{"formula": "Ge3As4", "sg": "P31c", "xc": "MACE-MPA-0 (machine-learned potential)", "C44 [GPa]": 12.99, "Poisson's ratio from the Hill-averaged bulk and shear moduli": 0.336, "v_L (polycrystal) [km/s]": 3.482, "polycrystalline shear wave velocity [km/s]": 1.731, "Θ_D (elastic) [K]": 197.0}
{"formula": "trigonal C6 Ge1 Si5", "sg": "P3m1, #156", "case": "uniaxial [11-20] strain of +3%", "xc": "DFT (LDA)", "hole conductivity effective mass (directional harmonic mean) [m0]": 0.588, "strain energy E_s [meV per atom]": 12.75, "uniaxial stress σ (positive in tension) [GPa]": 12.76}
{"formula": "A15 Ti3Sb", "case": "uniaxial [001] strain of -2.4%", "experiment": "unstrained Ti3Sb (Pm-3n): volume 17.76 Å³/atom (diffraction)", "xc": "SevenNet-0 (machine-learned potential)", "volume [A^3/atom]": 17.7}
{"formula": "Al2NP", "sg": "P-4m2", "xc": "RPBE", "volume [A^3/atom]": 15.4}
{"formula": "monoclinic F5 Gd3 O1 S1", "sg": "Pm, #6", "xc": "PBE+U", "net magnetic moment μ [μB per atom]": 2.10}
{"formula": "monoclinic Ga1 In2 N3", "sg": "Pm, #6", "xc": "PET-OMat-S (machine-learned potential)", "G_Hill [GPa]": 67.74, "Young's modulus E in the Hill approximation [GPa]": 173.4}
{"formula": "rhombohedral B6 In1 Sb7", "sg": "R3m, #160", "xc": "RPBE", "volume [A^3/atom]": 21.9}
{"formula": "β-BiI", "sg": "C2/m", "experiment": "electron mass 0.15 m_e (2.6e+18 carriers per cm³, in the basal plane, Shubnikov-de Haas cyclotron mass)", "xc": "r2SCAN+D3(BJ)", "effective mass of electrons [m0]": 0.20}
{"formula": "rock-salt TiN", "sg": "Fm-3m", "case": "+1.6% uniaxial strain along [111]", "xc": "DFT-r2SCAN", "electronic density of states near the Fermi level (within about 0.2 eV) [states/eV per atom]": 0.402, "Fermi-surface average of v_F [10⁵ m/s]": 7.347}
{"formula": "rhombohedral Mg3 O4 Zn1", "sg": "R-3m, #166", "xc": "rigid-ion Morse (force field)", "total energy with respect to the P4/mmm structure [meV per atom]": -1.00}
{"formula": "tetragonal Ba1 Fe2 Hf1 Si2", "sg": "P4mm, #99", "case": "under biaxial strain of -0.8% in the (100) plane", "xc": "r2SCAN+rVV10", "electronic density of states near the Fermi level (within about 0.2 eV) [states/eV per atom]": 0.666}
{"formula": "hexagonal F1 H2 La1", "sg": "P6/mmm, #191", "case": "uniaxial [11-20] strain of -1%", "xc": "DFT-PBEsol", "strain energy E_s [meV per atom]": 0.644, "uniaxial stress σ (positive in tension) [GPa]": -1.000}
{"formula": "LiAgB2C2", "sg": "P-3m1", "xc": "DFT-r2SCAN", "electronic density of states near the Fermi level (within about 0.2 eV) [states/eV per atom]": 0.057}
{"formula": "rock-salt LaS", "sg": "Fm-3m, #225", "xc": "DFT-PBEsol", "electronic density of states near the Fermi level (within about 0.2 eV) [states/eV per atom]": 0.540, "Fermi-surface average of v_F [10⁵ m/s]": 7.327, "G_Hill [GPa]": 43.05, "Young's modulus E in the Hill approximation [GPa]": 111.5, "C11 [GPa]": 221.7, "C12 [GPa]": 24.74}
{"formula": "trigonal Ge1 Se4 Sn1", "sg": "P-3m1, #164", "xc": "PBE+D3(BJ)", "cell parameter a [Å]": 3.731, "length of lattice vector c [Å]": 11.82, "theoretical density [g/cm^3]": 5.909, "average nearest-neighbor distance [Å]": 2.657}
{"formula": "monoclinic Bi1 Sb1 Te3", "sg": "P2/m, #10", "case": "uniaxial [010] strain of +1%", "xc": "PBE+D3(BJ)", "cell parameter a [Å]": 7.470, "b-axis length [Å]": 4.351, "length of lattice vector c [Å]": 10.41, "theoretical density [g/cm^3]": 7.183, "average nearest-neighbor distance [Å]": 3.043, "d_min(Te–first shell) [Å]": 2.990}